Simulation summary

At the r2SCAN+U level, the (110) surface of Ni2TiO4 (Fd-3m) (ending in half a plane of NiO2 over NiTiO2, from the bulk band edges) shows an ionization potential of 5.88 eV.
At the DFT-r2SCAN level, the (11-1) surface of LaAgW2O8 (C2/m) (ending in 2 O over WO, from the bulk band edges) shows an ionization potential of 6.41 eV.
At the DFT-HSE06 level, the (11-20) surface of CuPt-ordered GaAlAs2 (R3m) (ending in GaAlAs2 over GaAlAs2, from the bulk band edges) shows an ionization potential of 5.53 eV.
According to DFT-r2SCAN, the YScN<sub>2</sub> (10-17) surface (R-3m) (outermost layer a half-occupied layer of Y, subsurface N, from the bulk band edges) has an ionization potential of 2.71 eV.
Experiment gives Sb2Se3 (orthorhombic, Pbnm setting, Pnma) an ionisation energy of 5.13 eV ((100) face, XPS valence band edge and secondary electron cut-off). According to DFT-HSE06, the (001) facet of antimonselite (Sb<sub>2</sub>Se<sub>3</sub>) (outermost layer Se, subsurface Sb, from the bulk band edges) has an ionization potential of 5.30 eV.
At the DFT-HSE06 level, the ScIn(PO<sub>4</sub>)<sub>2</sub> (310) surface (I-4m2) (outermost layer O, subsurface O, InPO (out of InPO<sub>2</sub>) and O, from the bulk band edges) shows an ionization potential of 9.23 eV.
According to DFT-HSE06, the Mg<sub>4</sub>Te<sub>3</sub>Se (001) surface (P-4m2) (outermost layer a half-occupied layer of Mg, subsurface Te, Mg and Se, from the bulk band edges) has an ionization potential of 7.33 eV.
According to DFT-r2SCAN, the (010) facet of Ca<sub>2</sub>BiO<sub>2</sub>(AsO<sub>4</sub>) (Cmc2<sub>1</sub>) (outermost layer 2 O, subsurface OAs, from the bulk band edges) has an ionization potential of 7.06 eV.
When CeO2 (Fm-3m) is measured, the ionisation energy is 7.7 eV (film, (111) face, photoelectron spectroscopy). At the DFT-HSE06 level, the (331) facet of ceria (CeO<sub>2</sub>) (Fm-3m) (outermost layer O, subsurface Ce, from the bulk band edges) shows an ionization potential of 6.57 eV.
According to r2SCAN+rVV10, the HgCdSe<sub>2</sub> (010) surface (Pmn2<sub>1</sub>) (outermost layer HgSe, subsurface HgSe, from the bulk band edges) has an ionization potential of 5.67 eV.
According to DFT-HSE06, the GaCrSnO<sub>6</sub> (110) surface (P4<sub>2</sub>nm) (outermost layer O, subsurface 2 O, from the bulk band edges) has an ionization potential of 6.84 eV.
According to DFT-r2SCAN, the NdZnAsO (100) surface (P4/nmm) (outermost layer NdZnAsO, subsurface NdZnAsO, from the bulk band edges) (remark: 4f levels left out) has an ionization potential of 3.91 eV.
At the DFT-HSE06 level, the (100) surface of WMoO6 (Amm2) (ending in half a plane of O over WO2, from the bulk band edges) shows an ionization potential of 8.75 eV.
According to r2SCAN+U, the (110) surface of CaNiSi2O6 (C2/c) (ending in O over Ni, from the bulk band edges) has an ionization potential of 7.42 eV.
At the DFT-HSE06 level, the Nd<sub>3</sub>CuSnS<sub>7</sub> (11-20) surface (P6<sub>3</sub>) (outermost layer a half-occupied layer of Cu<sub>2</sub>Sn<sub>2</sub>S<sub>2</sub>, subsurface 2 S, from the bulk band edges) (remark: 4f levels left out) shows an ionization potential of 6.18 eV.
At the DFT-r2SCAN level, the CdZnS<sub>2</sub> (001) surface (I-42d) (outermost layer Cd (out of CdZn), subsurface 2 S, from the bulk band edges) shows an ionization potential of 5.64 eV.
According to DFT-HSE06, the Al<sub>2</sub>BiAs (110) surface (I-42d) (outermost layer Al, subsurface BiAs, from the bulk band edges) has an ionization potential of 5.04 eV.
According to DFT-HSE06, the Na<sub>2</sub>O<sub>2</sub>·8H<sub>2</sub>O (100) surface (C2/c) (outermost layer H, subsurface O, from the bulk band edges) has an ionization potential of 5.52 eV.
According to DFT-r2SCAN, the GdAlO<sub>3</sub> perovskite (001) surface (outermost layer 2 O, subsurface O, from the bulk band edges) has an ionization potential of 6.75 eV.
At the r2SCAN+rVV10 level, the LaAsTe (102) surface (Pnma) (outermost layer a half-occupied layer of As, subsurface As, from the bulk band edges) shows an ionization potential of 5.08 eV.
According to DFT-HSE06, the CrTaF<sub>6</sub> (101) surface (I4/mmm) (outermost layer 2 F, subsurface F, from the bulk band edges) has an ionization potential of 5.60 eV.
Measurements on NaCl (Fm-3m) find an ionisation energy of 8.54 eV (photoelectric threshold). At the DFT-r2SCAN level, the rock salt NaCl (100) surface (outermost layer NaCl, subsurface NaCl, from the bulk band edges) shows an ionization potential of 6.99 eV.
Experimentally, NiO (Fm-3m) has an ionisation energy of 5.4 eV. According to DFT-HSE06, the (110) facet of bunsenite (NiO) (outermost layer NiO, subsurface NiO, from the bulk band edges) has an ionization potential of 6.15 eV.
At the DFT-HSE06 level, the Na<sub>2</sub>ZnV<sub>2</sub>O<sub>7</sub> (101) surface (P-42<sub>1</sub>m) (outermost layer O (out of 3 O), subsurface Na, 2 O (out of 3 O) and V, from the bulk band edges) shows an ionization potential of 8.64 eV.
According to DFT-HSE06, the BaCo<sub>2</sub>V<sub>2</sub>O<sub>8</sub> (110) surface (I4<sub>1</sub>/acd) (outermost layer a half-occupied layer of Ba<sub>2</sub>Co<sub>2</sub>, subsurface 2 O, from the bulk band edges) has an ionization potential of 5.95 eV.
According to DFT-r2SCAN, the K<sub>2</sub>Ni<sub>3</sub>S<sub>4</sub> (001) surface (Fddd) (outermost layer K, subsurface 2 S, from the bulk band edges) has an ionization potential of 3.18 eV.
According to DFT-HSE06, the MgSi<sub>2</sub>B<sub>12</sub> (100) surface (Pnma) (outermost layer Mg, subsurface 2 Si, from the bulk band edges) has an ionization potential of 5.61 eV.
According to r2SCAN+rVV10, the Ge<sub>8</sub>Te<sub>7</sub>Se (11-20) surface (R3m) (outermost layer a half-occupied layer of Ge<sub>2</sub>Te<sub>4</sub>, subsurface Ge, from the bulk band edges) has an ionization potential of 4.58 eV.
According to DFT-r2SCAN, the Ag<sub>2</sub>Al<sub>2</sub>TeS<sub>3</sub> (110) surface (C2) (outermost layer Ag, subsurface S, from the bulk band edges) has an ionization potential of 6.03 eV.
According to DFT-HSE06, the Ca<sub>2</sub>Ti<sub>3</sub>O<sub>8</sub> (100) surface (C2/m) (outermost layer Ca, subsurface 4 O, from the bulk band edges) has an ionization potential of 4.49 eV.
At the r2SCAN+rVV10 level, the (100) surface of perovskite BaZrS3 (Pnma) (ending in 2 S over Ba, from the bulk band edges) shows an ionization potential of 6.41 eV.
At the DFT-r2SCAN level, the (010) surface of Ag2Pd(NO2)4 (P21/c) (ending in Ag over O (out of NO2), O, NO (out of NO2), N, O and Pd, from the bulk band edges) shows an ionization potential of 5.16 eV.